At the SCAN+rVV10 level, tetragonal HfO2 ((100) in-plane biaxial strain of +2.4%) shows an atomic volume of 11.1 Å³ per atom. Experiment gives unstrained HfO2 (P21/c) a volume of 11.53 Å³/atom (diffraction).